Simulation summary

cubic strontium titanate [Pm3̄m, #221], [111] axis strained uniaxially by +0.75% by PBE => a 3.937 Å, volumetric mass density 4.991 g/cm³, average nearest-neighbor distance ⟨d_NN⟩ 2.130 Å, d_min(O–first shell) 1.969 Å, maximum first-shell O–neighbour separation r_max 1.969 Å, mean transverse strain ε_trans -0.174 %; vs lab value: unstrained SrTiO3 (Pm-3m): density 5.123 g/cm³ (298 K); unstrained SrTiO3 (cubic perovskite, Pm-3m): a = 3.905 Å (bulk)
orthorhombic FeAs₂ (iron diarsenide) [Pnnm, #58] by PBE => a 5.315 Å, unit-cell parameter b 6.002 Å, unit-cell parameter c 2.891 Å, volumetric mass density 7.406 g/cm³, average nearest-neighbor distance ⟨d_NN⟩ 2.365 Å; vs lab value: a = 5.268, b = 5.963, c = 2.901 Å (diffraction, on the paper's own axes), density 7.4 g/cm³ (loellingite)